DFT results

1. zinc-blende gallium phosphide (F-43m), -3% biaxial strain in the (001) plane: PBEsol+D3(BJ) strain energy 17.08 meV/atom, average in-plane stress (σxx + σyy)/2 (tensile > 0) -4.633 GPa
2. Bi2ScAlO6 (P4/mmm), at 2 GPa: PBE0 calculated smallest direct gap 2.832 eV
3. HfMoO5 (Pm), -1.5% biaxial strain in the (001) plane: DFT-PBE distance from hafnium to the furthest atom in its first coordination sphere 2.432 angstrom, strain component in the direction normal to (001) 0.900 %
4. monoclinic gallium oxide, +1.12% shear strain between [001] and [010]: PET-OMat-S (machine-learned potential) strain energy 0.192 meV/atom, τ 0.481 GPa
5. InGaSSe, sheet: DFT-HSE06 (remark: doubtful) electron affinity χ 4.31 eV
6. HfPtS2Se2 (P3m1): PBE0@PBE calculated smallest direct gap 2.736 eV
7. Fe6Co5Pt (Pmmm): DFT-PBEsol crystal density 9.997 g cm⁻³, nearest-neighbor distance averaged over all atoms 2.427 angstrom, lattice parameter along the a axis 2.802 angstrom, b-axis lattice constant 5.681 angstrom, unit-cell edge length c 8.607 angstrom, average Pt-site bond length (8 nearest neighbors) 2.574 angstrom
8. simple cubic bismuth: PW91+SOC calculated band gap 0.00 eV; vs experiment: Bi (phase not stated): band gap 0.8 eV (monolayer, planar honeycomb bonded to SiC(0001), topologically nontrivial gap)
9. MnNiC2O6 (R-3): DFT-PBEsol compression modulus 126 GPa
10. Ge2Sb2Se5 (Cm): rVV10 (remark: doubtful: it includes the strain energy of another functional's geometry) formation enthalpy -0.21 eV/atom
11. InAl5Sb6 (Cm): DFT (LDA) calculated smallest direct gap 0.638 eV
12. Ba2ZrTiO6 (P4mm), -3.6% biaxial strain in the (001) plane: DFT-PBEsol calculated band gap 1.82 eV; vs experiment: unstrained Ba2ZrTiO6 (alloy, Pm-3m): band gap 3.3 eV (diffuse reflectance)
13. CdHgZnS3 (P3m1): DFT-PBEsol effective mass of electrons 0.07 m_0
14. ScGaN2 (P4/mmm): DFT-PBEsol average volume per atom 10.4 A^3/atom
15. zinc-blende GaAs (F-43m): revPBE+D3(BJ) compression modulus 71 GPa; vs experiment: bulk modulus 76.9 GPa (extrapolated to 0 K)
16. B1 lithium chloride: DFT-PBE (remark: doubtful) hole effective mass mh* harmonically averaged over directions 1.188 m_0
17. zircon-type YAsO4 (I41/amd), +0.8% uniaxial strain along [100]: DFT-PBE unit-cell edge length c 6.347 angstrom, crystal density 4.629 g cm⁻³, nearest-neighbor distance averaged over all atoms 1.821 angstrom, minimum first-shell coordination distance d_min of Y 2.323 angstrom, distance from yttrium to the furthest atom in its first coordination sphere 2.426 angstrom, mean lateral strain ε_lat -0.130 %; vs experiment: unstrained YAsO4 (chernovite (zircon type), I41/amd): density 4.85 g/cm³; unstrained YAsO4 (chernovite, I41/amd): a = 7.039, c = 6.272 Å (single crystal)
18. ZrPtS4 (P2/m), -4.5% uniaxial strain along [010]: PBE0@PBE calculated smallest direct gap 2.284 eV
19. Ti2NI (P-6m2): WC density of states N(E) averaged over approximately EF ± 0.2 eV 0.813 states/eV per atom, mean Fermi speed 2.213 10⁵ m/s
20. SnPb2Si3Ge6 (P31m), -1.6% biaxial strain in the (0001) plane: MS2 average volume per atom 25.0 A^3/atom
21. ZnCl2, sheet: PBE+U electron affinity χ 3.42 eV
22. Al5P3As2 (R3m): GFN1-xTB (tight binding) GH 33.65 GPa, VRH-averaged elastic modulus E 86.76 GPa, elastic stiffness constant C11 121.7 GPa, elastic stiffness constant C12 45.97 GPa, elastic stiffness constant C13 37.87 GPa, elastic stiffness constant C33 130.7 GPa
23. CsCdClI2 (Pmmm), -0.5% biaxial strain in the (010) plane: DFT-PBE average volume per atom 38.8 A^3/atom
24. Ga3P2As (I-4m2): DFT (LDA) calculated smallest direct gap 1.317 eV
25. CuBiTe2 (R-3m), at 6 GPa: WC calculated band gap 0.00 eV
26. fluorite-type CoSi2 (Fm-3m), +3% uniaxial strain along [110]: DFT (LDA) lowest zone-center optical phonon frequency (negative if imaginary) 316.5 cm^-1
27. Co2ZrSi2 (I4/mmm), -2.25% uniaxial strain along [110]: SevenNet-0 (machine-learned potential) average volume per atom 13.5 A^3/atom
28. indium monoselenide (InSe), 2D sheet: GLLB-SC calculated smallest direct gap 2.528 eV
29. Co4InBi (P-6m2), at 6 GPa: DFT-PBEsol calculated band gap 0.00 eV
30. LiLaMo2O8 (I-4): DFT-PBE average volume per atom 13.7 A^3/atom
31. Cr2Se2Te (R3m), on the lattice of V2Se2Te: vdW-DF2 net magnetic moment μ 1.20 Bohr magnetons per atom
32. In3GaN4 (P3m1), +1.6% uniaxial strain along [0001]: DFT-PBE average volume per atom 15.1 A^3/atom